Simulation summary

YIn(PO4)2 [I-4m2] by hybrid DFT (HSE06) => calculated direct gap Eg^dir 5.29 eV, calculated band gap in the presence of spin-orbit coupling 5.29 eV
Co3(C4O4)2(OH)2 [C2/m] by hybrid DFT (HSE06) => calculated direct gap Eg^dir 3.26 eV
C22H44N2O4 [P-1] by hybrid DFT (HSE06) => calculated direct gap Eg^dir 6.84 eV, calculated band gap in the presence of spin-orbit coupling 6.84 eV
ordered K1.5Li0.5CdH4 [P-3m1] by DFT (r2SCAN) => calculated direct gap Eg^dir 4.48 eV
BaCd3Br8 [R-3m] by hybrid DFT (HSE06) => calculated direct gap Eg^dir 3.77 eV, calculated band gap in the presence of spin-orbit coupling 3.65 eV
NaCeClF4 [C2/m] by hybrid DFT (HSE06) => calculated direct gap Eg^dir 2.34 eV, calculated band gap in the presence of spin-orbit coupling 2.21 eV, calculated direct band gap with SOC 2.22 eV
TlGa3Cl8 [C2/m] by hybrid DFT (HSE06) => calculated direct gap Eg^dir 4.85 eV, calculated band gap in the presence of spin-orbit coupling 4.67 eV, calculated direct band gap with SOC 4.72 eV
Cs3VO(CO3)(O2)2 [Cm] by hybrid DFT (HSE06) => calculated direct gap Eg^dir 4.21 eV, calculated band gap in the presence of spin-orbit coupling 4.08 eV
C14H14O2 [P-1] by hybrid DFT (HSE06) => calculated direct gap Eg^dir 4.81 eV, calculated band gap in the presence of spin-orbit coupling 4.81 eV
Mn4OF6 [P63mc] by hybrid DFT (HSE06) => calculated direct gap Eg^dir 4.10 eV
ordered Ba0.75Sr0.25O [Pm-3m] by GW (G₀W₀@r2SCAN) => calculated direct gap Eg^dir 4.05 eV, quasiparticle residue at the top of the valence band 0.76, spectral weight of the quasiparticle peak at the CBM 0.84, calculated band gap in the presence of spin-orbit coupling 3.95 eV, calculated direct band gap with SOC 3.95 eV
TlCdNpCl6 [P-31c] by hybrid DFT (HSE06) => calculated direct gap Eg^dir 3.36 eV
RbNaCeCl6 [P-31c] by hybrid DFT (HSE06) => calculated direct gap Eg^dir 3.33 eV, calculated band gap in the presence of spin-orbit coupling 3.24 eV
C12H18O5 [Pc] by r2SCAN+rVV10 => calculated direct gap Eg^dir 3.37 eV
lanthanum hafnate pyrochlore by hybrid DFT (HSE06) => calculated direct gap Eg^dir 5.99 eV, calculated band gap in the presence of spin-orbit coupling 5.90 eV, calculated direct band gap with SOC 5.90 eV [lab value: La2Hf2O7 (Fd-3m): band gap 5.6 eV (film, photoconductivity)]
Tl2AtBr [R-3m] by hybrid DFT (HSE06) => calculated direct gap Eg^dir 2.27 eV, calculated band gap in the presence of spin-orbit coupling 1.61 eV, calculated direct band gap with SOC 1.61 eV
Rb2Zn(SeO3)2 [R-3m] by hybrid DFT (HSE06) => calculated direct gap Eg^dir 6.07 eV, calculated band gap in the presence of spin-orbit coupling 5.87 eV
wurtz-stannite Ag2CdSiS4 by hybrid DFT (HSE06) => calculated direct gap Eg^dir 2.20 eV, calculated band gap in the presence of spin-orbit coupling 2.19 eV [lab value: band gap 2.56 eV (powder, diffuse reflectance)]
Cr(SH)S [Pnma] by hybrid DFT (HSE06) => calculated direct gap Eg^dir 1.83 eV
MoTeSe [P-3m1] by hybrid DFT (HSE06) => calculated direct gap Eg^dir 1.63 eV, calculated band gap in the presence of spin-orbit coupling 0.93 eV, calculated direct band gap with SOC 1.51 eV
Zn2Ti3O8 [C2/m] by hybrid DFT (HSE06) => calculated direct gap Eg^dir 4.07 eV, calculated band gap in the presence of spin-orbit coupling 3.93 eV
Fr2NaGa3F12 [R-3m] by hybrid DFT (HSE06) => calculated direct gap Eg^dir 7.94 eV, calculated band gap in the presence of spin-orbit coupling 7.74 eV, calculated direct band gap with SOC 7.79 eV
CaAsP [Pm] by hybrid DFT (HSE06) => calculated direct gap Eg^dir 0.27 eV, calculated band gap in the presence of spin-orbit coupling 0.10 eV, calculated direct band gap with SOC 0.27 eV
C10H16N4Se3 [P21] by hybrid DFT (HSE06) => calculated direct gap Eg^dir 3.23 eV, calculated band gap in the presence of spin-orbit coupling 3.05 eV
C4H16N2O10 [P-1] by hybrid DFT (HSE06) => calculated direct gap Eg^dir 6.32 eV, calculated band gap in the presence of spin-orbit coupling 6.30 eV
Li3PuS3 [R-3] by hybrid DFT (HSE06) => calculated direct gap Eg^dir 2.45 eV
CsK2LiCl4 [Cmcm] by r2SCAN+rVV10 => calculated direct gap Eg^dir 5.70 eV
ZnGa2SiAs4 [I-42m] by GW (G₀W₀@r2SCAN) => calculated direct gap Eg^dir 1.80 eV, quasiparticle residue at the top of the valence band 0.78, spectral weight of the quasiparticle peak at the CBM 0.79, calculated band gap in the presence of spin-orbit coupling 1.72 eV, calculated direct band gap with SOC 1.72 eV
Ca2FeTaO6 [P21/m] by hybrid DFT (HSE06) => calculated direct gap Eg^dir 3.51 eV, calculated band gap in the presence of spin-orbit coupling 3.43 eV
CsKCdH4 [Cmcm] by hybrid DFT (HSE06) => calculated direct gap Eg^dir 3.89 eV, calculated band gap in the presence of spin-orbit coupling 3.74 eV
Cs2SrPa2O7 [I4/mmm] by hybrid DFT (HSE06) => calculated direct gap Eg^dir 5.06 eV, calculated band gap in the presence of spin-orbit coupling 4.60 eV, calculated direct band gap with SOC 4.62 eV
Fr2RbRuF6 [Fm-3m] by hybrid DFT (HSE06) => calculated direct gap Eg^dir 2.66 eV